Calculated properties

## hexagonal Ce₃TiSb₅ [P6₃/mcm]
r2SCAN meta-GGA results
theoretical bandgap: 0.00 eV

## rhombohedral LaSeI [R3̄m]
r2SCAN+D3 results
mass density: 5.07 g/cm³
decomposition energy (negative if stable): 28 meV atom⁻¹

## orthorhombic Li₂BaP₂O₇ [Cmm2]
DD-r2SCANH with spin-orbit coupling results
theoretical bandgap: 8.77 eV

## tetragonal Cs₂CeI₆ [P4/mnc], no spin
DFT (PBE) results
V/N: 51.3 Å3/atom

## cubic LiPaN₂ [Fm3̄m]
r2SCAN meta-GGA results
bulk modulus B0: 222 GPa

## orthorhombic Cs₂CuVSe₄ [Fddd]
r2SCAN meta-GGA results
E_f: -1.11 eV per atom

## CsFeF4 [I-42m]
r2SCAN meta-GGA results
magnetic moment per atom: 0.83 μB per atom

## orthorhombic SrMgTiO₄ [Pnma]
r2SCAN meta-GGA results
magnetic moment per atom: 0.00 μB per atom

## monoclinic RbFeS₂ [C2/c]
r2SCAN meta-GGA results
maximum atomic magnetic moment μ_max: 3.27 μB
saturation magnetisation μ_0M_s: 0.00 T
FM stabilisation energy against the most favourable competing order: -588 meV per magnetic atom
experiment: ordered moment 1.8 μB (powder, for Fe, neutron diffraction)

## Fe3AlO6 [R3]
DFT (PBE) results
V/N: 9.8 Å3/atom

## 1T-Nb₂CS₂
r2SCAN+rVV10 results
mass density: 5.41 g/cm³
decomposition energy (negative if stable): 36 meV atom⁻¹
E_coh per atom: 6.53 eV per atom
density of states at the Fermi level: 0.29 per eV per atom

## tetragonal LaMnSnF [P4/nmm]
r2SCAN+rVV10 results
magnetic moment per atom: 0.00 μB per atom

## triclinic MgCrTi₂O₆ [P1]
r2SCAN+U results
mass density: 4.36 g/cm³
decomposition energy (negative if stable): 28 meV atom⁻¹

## rhombohedral MgV₃O₆ [R3]
r2SCAN meta-GGA results
maximum atomic magnetic moment μ_max: 1.35 μB
saturation magnetisation μ_0M_s: 0.59 T
magnitude of the spin polarisation of the Fermi-level density of states: 100 %
FM stabilisation energy against the most favourable competing order: 13 meV per magnetic atom

## tetragonal BaTh₂P₂ [I4/mmm]
r2SCAN meta-GGA results
theoretical bandgap: 0.00 eV

## rhombohedral Cs₄CdSb₂ [R3̄m]
DFT (PBE) results
V/N: 57.4 Å3/atom

## Fe3CoP2 [P21/m]
r2SCAN meta-GGA results
maximum atomic magnetic moment μ_max: 2.69 μB
saturation magnetisation μ_0M_s: 0.92 T
magnitude of the spin polarisation of the Fermi-level density of states: 54 %
FM stabilisation energy against the most favourable competing order: 40 meV per magnetic atom

## trigonal BaCa₂MgSi₂O₈ [P3̄]
HSE06 hybrid DFT results
magnetic moment per atom: 0.00 μB per atom

## TaVGa [Cmcm]
r2SCAN meta-GGA results
mass density: 11.05 g/cm³
E_coh per atom: 5.43 eV per atom
density of states at the Fermi level: 0.74 per eV per atom

## LuTaOTe2 [R-3m]
r2SCAN+rVV10 results
mass density: 9.75 g/cm³
E_coh per atom: 5.82 eV per atom
density of states at the Fermi level: 0.122 per eV per atom

## tetragonal PtAuZn₂ [I4/mmm]
DFT (PBE) results
shear modulus μ: 35.3 GPa
E: 98 GPa

## monoclinic PdTiF₈ [C2]
r2SCAN meta-GGA results
mass density: 4.05 g/cm³
decomposition energy (negative if stable): 11 meV atom⁻¹
E_coh per atom: 4.06 eV per atom

## triclinic K₃Sc₄NbO₁₀ [P1]
r2SCAN+rVV10 results
shear modulus μ: 38.5 GPa
E: 99.9 GPa

## CsCl-type LiAg [Pm-3m]
DFT (PBE) results
V/N: 16.0 Å3/atom
experiment: volume 15.90 Å³/atom (diffraction)

## orthorhombic MgVMoO₄ [C222₁]
r2SCAN+U results
magnetic moment per atom: 0.00 μB per atom

## MnFeO(AsO4) [C2/c]
r2SCAN meta-GGA results
E_f: -1.61 eV per atom

## cubic HfRuTe [F4̄3m]
r2SCAN with spin-orbit coupling results
Eg (r2SCAN+SOC): 0.48 eV

## Y2Pt2HgPb2 [P-4m2]
r2SCAN meta-GGA results
theoretical bandgap: 0.00 eV

## cubic Rb₃YF₆ [Fm3̄m]
DFT (PBE) results
E_f: -3.27 eV per atom

## spinel cadmium aluminum selenide
r2SCAN meta-GGA results
bulk modulus B0: 71 GPa
experiment: CdAl2Se4 (tetragonal, chalcopyrite type, I-4): bulk modulus 52.1 GPa (80 K, Birch-Murnaghan fit)

## trigonal KMgBe₃N₃ [P3̄1m]
r2SCAN+rVV10 results
mass density: 2.52 g/cm³
decomposition energy (negative if stable): 215 meV atom⁻¹
E_coh per atom: 4.45 eV per atom

## NaFeAs2O7 [P21]
r2SCAN+U results
mass density: 3.93 g/cm³
decomposition energy (negative if stable): -9 meV atom⁻¹